## Sr3Hf3Sb2P4 (P-1, #2)
GGA-PBEsol results
remark: without LO-TO splitting
top zone-centre optical mode: 318 cm^-1

## Al3PAsSb (Cm), +4.5% shear strain between [010] and [001]
HSE06 hybrid DFT results
calculated lowest direct band-gap energy E_dir: 1.413 eV
energy relative to the unstrained structure: 6.751 meV atom⁻¹
shear stress component: 1.995 GPa

## ZnGa2ZrN4 (I-4, #82)
GGA-PBEsol results
elastic constant C33: 200.5 GPa
elastic constant C44: 88.81 GPa
Poisson's ratio (Voigt–Reuss–Hill average): 0.336
longitudinal sound speed in the polycrystalline material: 6.531 km s⁻¹
transverse sound velocity vt of the polycrystalline aggregate: 3.248 km s⁻¹
Debye temperature ΘD from the average sound velocity: 469.0 K

## Au9CdIn2 (P-3m1, #164)
MACE-MPA-0 (machine-learned potential) results
elastic constant C44: 12.28 GPa
Poisson's ratio (Voigt–Reuss–Hill average): 0.443
longitudinal sound speed in the polycrystalline material: 2.864 km s⁻¹
transverse sound velocity vt of the polycrystalline aggregate: 0.916 km s⁻¹
Debye temperature ΘD from the average sound velocity: 116.8 K

## D019 MoCo3
HISS results
remark: doubtful
volume per atom: 13 Å^3/atom
experimental value: volume = 11.69 Å³/atom (diffraction)

## BaSbAs (Amm2, #38)
rMS-RPBEl results
volume per atom: 33 Å^3/atom

## B2 CoGa, at 6 GPa
r2SCAN meta-GGA results
DOS within ~0.2 eV of EF: 0.600 states/eV per atom
mean carrier speed at the Fermi energy: 2.722 10⁵ m/s
polycrystalline shear modulus in the Voigt-Reuss-Hill approximation: 92.43 GPa
VRH Young's modulus: 244.5 GPa
elastic constant C11: 295.2 GPa
elastic constant C12: 196.5 GPa

## VTe2 (P-6m2, #187), on the lattice of MoTe2
HSE06 hybrid DFT results
total magnetic moment per atom: 0.3 Bohr magnetons per atom

## BaScZn2Ge2 (P-3m1, #164)
MACE-MPA-0 (machine-learned potential) results
elastic constant C44: 37.67 GPa
Poisson's ratio (Voigt–Reuss–Hill average): 0.246
longitudinal sound speed in the polycrystalline material: 4.092 km s⁻¹
transverse sound velocity vt of the polycrystalline aggregate: 2.376 km s⁻¹
Debye temperature ΘD from the average sound velocity: 278.6 K

## Mo3N2 (R-3c)
GAM results
volume per atom: 11 Å^3/atom

## CsPbCO3F (P-6m2, #187), +1.5% biaxial strain in the (0001) plane
PET-OMat-S (machine-learned potential) results
energy relative to the unstrained structure: 2.131 meV atom⁻¹
mean biaxial stress (tension positive): 1.174 GPa

## Ti2Se3 (R-3c, #167)
GGA-PBEsol results
remark: without LO-TO splitting
top zone-centre optical mode: 310 cm^-1

## hcp Cd (P6_3/mmc, #194)
r2SCAN meta-GGA results
remark: doubtful
mean carrier speed at the Fermi energy: 12.73 10⁵ m/s

## Ni2Ag2SnSb (P4mm, #99), on the lattice of Ag2Au2SnSb
DFT-LDA results
calculated bandgap energy: 0.0 eV

## LiS8 (P-1, #2), at 4.5 GPa
HSE06+D3(BJ) results
lowest zone-center optical phonon frequency (negative if imaginary): -55.92 cm^-1

## KSeO2F (P2_1/m, #11), -0.8% uniaxial strain along [100]
r2SCAN meta-GGA results
lowest zone-center optical phonon frequency (negative if imaginary): 47.47 cm^-1

## Mn2OSe (I-42d, #122)
PBEsol+DMFT results
remark: not the ground state
largest persistent d-electron local moment in the paramagnet: 4.817 Bohr magnetons
highest instantaneous on-site magnetic moment of the d electrons: 4.836 Bohr magnetons

## wurtzite BeTe (P63mc), -0.75% biaxial strain in the (11-20) plane
r2SCAN meta-GGA results
strain perpendicular to the (11-20) plane: 0.357 %

## Co4NbV3 (I4/mmm, #139)
HSE06 hybrid DFT results
volume per atom: 12 Å^3/atom

## Sc2Br4ICl (Cm, #8)
MACE-MPA-0+D3(BJ) (machine-learned potential) results
volume per atom: 31 Å^3/atom

## LaYCo (Immm, #71), -0.8% uniaxial strain along [100]
GGA-PBEsol results
DOS within ~0.2 eV of EF: 0.931 states/eV per atom
energy relative to the unstrained structure: 0.374 meV atom⁻¹
tension-positive uniaxial stress: -0.637 GPa

## MgHfIr2 (Fm-3m, #225)
DFT-LDA results
volume per atom: 15 Å^3/atom

## L21 HfCo2Ga, -1% uniaxial strain along [111]
GGA-PBEsol results
lowest zone-center optical phonon frequency (negative if imaginary): 190.8 cm^-1

## InSn (P4/mmm, #123), -2% uniaxial strain along [100]
r2SCAN meta-GGA results
DOS within ~0.2 eV of EF: 0.482 states/eV per atom
mean carrier speed at the Fermi energy: 11.89 10⁵ m/s

## MgCdGe2BiAs3 (P1, #1)
PET-OMat-S (machine-learned potential) results
transverse sound velocity vt of the polycrystalline aggregate: 1.957 km s⁻¹
Debye temperature ΘD from the average sound velocity: 214.0 K

## ZrAgGa2 (P4/mmm, #123)
LAK results
E_f: -0.3 eV per atom

## Hf2CoPdGe2 (P3m1)
MACE-MPA-0 (machine-learned potential) results
elastic constant C44: 72.37 GPa
Poisson's ratio (Voigt–Reuss–Hill average): 0.311
longitudinal sound speed in the polycrystalline material: 4.452 km s⁻¹
transverse sound velocity vt of the polycrystalline aggregate: 2.332 km s⁻¹
Debye temperature ΘD from the average sound velocity: 304.7 K

## pyrochlore Sc2Si2O7 (Fd-3m), at 8 GPa
HSE06 hybrid DFT results
remark: without LO-TO splitting
top zone-centre optical mode: 922 cm^-1

## brownmillerite Ba2In2O5, +1% biaxial strain in the (001) plane
GGA-PBEsol results
volume per atom: 17 Å^3/atom
experimental value: unstrained Ba2In2O5 (Ima2): volume = 16.97 Å³/atom (diffraction)

## Pt8Cu (I4/mmm, #139)
DFT-LDA results
DOS within ~0.2 eV of EF: 1.264 states/eV per atom

## Cs2ThBr6 (P-3m1, #164)
PET-OMat-S (machine-learned potential) results
volume per atom: 42 Å^3/atom

## CsRbV2N4 (F-43m, #216)
r2SCAN meta-GGA results
E_f: -1.0 eV per atom